Computed values

With PBEsol, we obtain for Ni4Au2Ag3 (C2/m) a volume of 13.9 Å³/atom.
With r2SCAN, we obtain for RhBiSe (P213) a volume of 21.2 Å³/atom.
With r2SCAN, we obtain for CaAgBi (Pnma) a volume of 26.6 Å³/atom.
With PET-OMat-S (machine-learned potential), we obtain for Cu2AlS3 (Cm) a volume of 18.5 Å³/atom.
Calculations on ordered Cs0.5K1.5LiSb (Pm) with PET-MAD-S 1.6 (machine-learned potential) yield a volume of 37.5 Å³/atom.
Calculations on Rh2NiAl (Fm-3m) with PET-OMat-S (machine-learned potential) yield a volume of 13.1 Å³/atom.
Calculations on ordered Hf0.5Ti0.5TaSi (Pmc21) with r2SCAN+SOC yield a volume of 16.4 Å³/atom.
Calculations on inverse Heusler Mn2CoGa with r2SCAN (remark: doubtful: the run may have ended in a false, metastable or unconverged electronic or spin state) yield a volume of 12.8 Å³/atom.
Calculations on AgTaSe2S (Cmc21) with PBEsol yield a volume of 19.6 Å³/atom.
With r2SCAN, we obtain for CaAuCuGe2 (I-4m2) a volume of 18.9 Å³/atom.
With r2SCAN, we obtain for half-Heusler MgPdSb (F-43m) a volume of 20.8 Å³/atom.
Experiment gives BaZrF6 (Cmme) a volume of 15.02 Å³/atom (293 K, diffraction). With MACE-MPA-0+D3(BJ) (machine-learned potential), we obtain for BaZrF6 (Cmme) a volume of 15.5 Å³/atom.
With PBEsol, we obtain for Sr4Ca6Pd3Ir (P1) a volume of 30.3 Å³/atom.
Calculations on CsPrS2 (R-3m) with r2SCAN (remark: doubtful: the cell isn't fully relaxed) yield a volume of 31.7 Å³/atom.
Calculations on Sr2GeO4 (P21/m) with PBEsol yield a volume of 15.6 Å³/atom.
In the lab, KAuCl4 (P21/c) shows a volume of 27.61 Å³/atom (diffraction). Calculations on KAuCl4 (P21/c) with PBEsol yield a volume of 28.0 Å³/atom.